DFT results

As measured, unstrained Bi8Te9 (R-3m) has a volume of 34.02 Å³/atom (diffraction).
Task: estimate the GFN1-xTB (tight binding) result for Bi8Te9 [R-3m] (-1% biaxial strain in the (0001) plane).
Answer: mean atomic volume 30.7 Å3/atom

In the lab, GaNi (Pm-3m) shows a volume of 12.02 Å³/atom (diffraction).
Q: What does revPBE give for B2 GaNi?
A: The mean atomic volume is 12.7 Å3/atom.

Task: estimate the GGA-PBE result for WBa₃S₆ [Fm-3m] (at a pressure of 3 GPa).
Answer: mean atomic volume 28.2 Å3/atom

Q: What does PBE+U give for Ni₂NaK₂F₇ [I4/mmm]?
A: The mean atomic volume is 14.3 Å3/atom.

Experimentally, Ba2SnO4 (I4/mmm) has a volume of 16.17 Å³/atom (diffraction).
Q: What does GGA-PBEsol give for K2NiF4-type dibarium stannate?
A: The mean atomic volume is 16.4 Å3/atom.

Experiment gives CdTiO3 (R-3) a volume of 11.85 Å³/atom (diffraction).
Q: What does LAK give for ilmenite cadmium metatitanate [R-3]?
A: The mean atomic volume is 12.3 Å3/atom.

Q: What does WC give for Ni2PCl [P-4m2]?
A: The mean atomic volume is 14.8 Å3/atom.

Q: What does PBE+D3(BJ) give for VMo₃S₈ [P-6m2] ((0001) in-plane biaxial strain of -1.5%)?
A: The mean atomic volume is 16.6 Å3/atom.